[DFT (PBEsol)] La2Au4HgGe (space group R-3m): volume = 21.9 Å3/atom
[PET-OMat-S (machine-learned potential)] Nb2RuCu (space group P4mm, no. 99): frequency of the lowest Γ-point optical mode (negative values denote imaginary frequencies) = 134.5 cm⁻¹
[r2SCAN+rVV10] In8TeSSe6 (space group P3m1, no. 156): volume = 29.9 Å3/atom
[HSEsol] WMoSe4, sheet, +2.25% uniaxial strain in its plane, at right angles to a shortest lattice vector, other dimensions held: calculated lowest direct band-gap energy E_dir = 1.865 eV
[DFT (PBE)] BaSrTi2O6 (space group Fm-3m, no. 225), (110)-plane biaxial strain: +1.5%: mass per unit volume = 5.335 g/cc, mean distance to the closest neighbouring atom = 2.165 Å, shortest bond length from Sr to its first coordination sphere = 2.797 Å, maximum first-shell bond length around strontium = 2.863 Å, (110) out-of-plane strain = -0.849 %
[DFT (r2SCAN)] InS (space group Pnnm, no. 58): volume = 24.9 Å3/atom [measured: volume = 23.29 Å³/atom (diffraction)]
[DFT (PBEsol)] vacancy-ordered double perovskite Rb2SnBr6 (space group Fm-3m), at 3 GPa: volume = 29.0 Å3/atom
[DFT (PBE)] LaY2LuO6 (space group P3m1, no. 156), under uniaxial strain of +4.5% in the [0001] direction: volume = 14.5 Å3/atom
[MACE-MPA-0 (machine-learned potential)] FeCoB2 (space group Pmc21, no. 26), under uniaxial strain of +2.4% in the [001] direction: ΔE vs. the undeformed cell = 3.498 meV per atom, uniaxial stress σ (positive in tension) = 5.883 GPa
[DFT (PBE)] PbSnSe2 (space group P4mm, no. 99) (remark: doubtful: the gap is so narrow that the bands may be crossed or inverted): calculated electronic band gap = 0.10 eV
[DFT (r2SCAN)] β′-MgAg: bulk modulus B = 71 GPa [measured: bulk modulus = 67.6 GPa (beta', single crystal, 150 K, from single-crystal elastic constants)]
[PET-OMAD-S (machine-learned potential)] willemite-II Si3N4 (space group I-43d), at 1.5 GPa: volume = 9.6 Å3/atom [measured: Si3N4 (P63/m) at ambient pressure: volume = 10.40 Å³/atom (295 K, diffraction)]
[DFT (PBEsol)] CaMgH4 (space group P21/m), -2.25% biaxial strain in the (010) plane, other dimensions held: calculated electronic band gap = 2.04 eV
[DFT (PBE)] MnFeNi2 (space group P4/mmm): cell parameter a = 2.627 Å, lattice parameter c = 6.866 Å, mass per unit volume = 7.995 g/cc, mean distance to the closest neighbouring atom = 2.519 Å
[DFT-LDA] Ta2Si4C5 (space group R-3m) (remark: doubtful: it includes the strain energy of another functional's geometry): enthalpy of formation = -0.05 eV per atom
[hybrid DFT (HSE06)] PbMnI4 (space group R-3m, no. 166): max. atomic spin moment ms = 4.538 μB
[DFT (PBE)] Zn2SSe (space group R3m, no. 160) (remark: without LO-TO splitting): maximum zone-center phonon frequency (no LO-TO splitting) = 285 cm⁻¹
[DFT (PBEsol)] karrooite (MgTi2O5) (space group Cmcm, no. 63), (100)-plane biaxial strain: +1%: calculated lowest direct band-gap energy E_dir = 2.874 eV [measured: unstrained MgTi2O5 (Cmcm): band gap = 3.6 eV (298 K)]
[DFT (PBEsol)] In4GaAlN6 (space group Cm) (remark: doubtful: the gap is so narrow that the bands may be inverted): electron effective mass = 0.04 m_0
[PET-OMAD-S (machine-learned potential)] TiSi2TaC4 (space group P3m1, no. 156), (11-20)-plane biaxial strain: -1.6%: volume = 11.7 Å3/atom
[DFT (PBE)] Ga4AlP5 (space group I-4m2): cell parameter a = 3.896 Å, lattice parameter c = 27.51 Å, mass per unit volume = 3.665 g/cc, mean distance to the closest neighbouring atom = 2.383 Å
[MACE-MPA-0 (machine-learned potential)] Ca2ScNbO6 (space group P4/mmm, no. 123) (remark: without LO-TO splitting): maximum zone-center phonon frequency (no LO-TO splitting) = 800 cm⁻¹
[PBE+U] CoNbO4 (space group C2/m): enthalpy of formation = -2.28 eV per atom
[MS2] BaAl4 (space group I4/mmm, no. 139), at 8 GPa: average DOS within approximately ±0.2 eV of the Fermi level = 0.221 states/eV per atom
[r2SCANh] geikielite (MgTiO3) (space group R-3, no. 148): calculated electronic band gap = 4.92 eV [measured: band gap = 3.7 eV (geikielite)]
[rev-vdW-DF2] SnGeSTe (space group R3m), +3.38% shear strain between [1-100] and [0001]: ΔE vs. the undeformed cell = 3.148 meV per atom, shear stress component = 1.135 GPa
[rigid-ion Morse (force field)] SnSiO4 (space group Fmmm, no. 69): Voigt–Reuss–Hill shear modulus = 15.94 GPa, VRH Young's modulus = 45.11 GPa, Poisson's ratio νH in the Hill approximation = 0.415, longitudinal wave velocity of the polycrystalline aggregate = 6.625 km s⁻¹, polycrystalline transverse sound velocity = 2.523 km s⁻¹, ΘD (elastic) = 298.3 K
[DFT (PBE)] zincblende ZnS (space group F-43m, no. 216): enthalpy of formation = -0.80 eV per atom [measured: formation enthalpy = -205.98 kJ/mol (sphalerite, 298.15 K)]
[rVV10] AlB3N4 (space group Imm2, no. 44): volume = 10.3 Å3/atom
[DFT (PBEsol)] Li8SiGeO8 (space group Amm2, no. 38), under uniaxial strain of +1.6% in the [010] direction: electron effective mass = 0.63 m_0
[DFT (PBE)] Pd7Ni6Hg6Al7 (space group R-3, no. 148): magnetization M = 0.00 μB/atom
[HSE06@PBE] MgBeSe4 (space group P21/c, no. 14): calculated lowest direct band-gap energy E_dir = 2.156 eV